Calculated properties

crystal  space group  case  measured  method  remark  result
SbAlSe₂Te  R3m, No. 160  -  -  LDA  doubtful: it includes the strain energy of another functional's geometry  enthalpy of formation -0.4 eV atom⁻¹
cubic Sb₂O₃  -  -  Sb2O3 (Pccn): optical gap 3.32 eV (taking the transition as direct, at an unstated temperature, by diffuse reflectance, on a powder)  HSE06@PBE  -  computed Eg^dir 4.213 eV
Rb₂Cs₂NI  Pm, No. 6  -  -  r2SCAN+rVV10  -  computed bandgap 0.0 eV
inverse perovskite AuRb₃O  -  -  -  PBEsol  -  Hill shear modulus 10.33 GPa; Hill-averaged Young's modulus 26.12 GPa; C11 40.79 GPa; C12 7.29 GPa; C44 7.40 GPa; VRH Poisson's ratio 0.264
W₃S₄Se₂  -  sheet, uniaxial strain of +3% parallel to the shortest primitive vector  -  HSE06@PBE  -  computed Eg^dir 2.255 eV
MgS  P6₃mc, No. 186  -1% equibiaxial strain in (0001)  -  PBEsol  -  out-of-plane strain ε⊥ for the (0001) orientation 0.871 %
YBe₂N₂Cl  P6̄m2, No. 187  -  -  PW91  -  computed Eg^dir 1.664 eV
SnHfCd₄O₈  P2/m, No. 10  -  -  r2SCAN  -  lattice constant a 5.571 Å; cell length b 3.208 Å; unit-cell edge length c 10.09 Å; density ρ 8.059 g/cm³; average distance from each atom to its closest neighbor 2.133 Å; β (conventional cell) 90.90 degrees
Cs2CuF4  I4/mmm  -  -  LAK  -  net spin moment 0.1 Bohr magnetons per atom
PtWS₄  P2/m, No. 10  with the lattice vectors of WPtSe₄  -  rVV10  -  density of states within about 0.2 eV of the Fermi energy 0.514 states/eV per atom
TlI  Fm3̄m, No. 225  -  TlI (Pm-3m): volume 36.99 Å³/atom (diffraction)  PET-OMat-S (machine-learned potential)  -  volume per atom 45 Å3/atom
AlIn₂SbAs₂  P3m1, No. 156  -1.6% equibiaxial strain in (0001)  -  PBE0  -  computed bandgap 0.0 eV
GaIn₅As₆  Cm, No. 8  (001)-plane biaxial strain: +3.6%, cell clamped out of plane  -  HSE06  doubtful: the gap is so narrow that the bands may be crossed or inverted  computed bandgap 0.1 eV
Mo₄W₂TaTi  P4/mmm, No. 123  -  -  LDA  -  C33 480.0 GPa; C44 95.32 GPa
PtPd₅GeSi₂  Amm2, No. 38  -  -  BLYP  -  volume per atom 16 Å3/atom
Bi₄SnTe₇  P3̄m1, No. 164  -1.5% equibiaxial strain in (0001)  -  GFN1-xTB (tight binding)  -  volume per atom 29 Å3/atom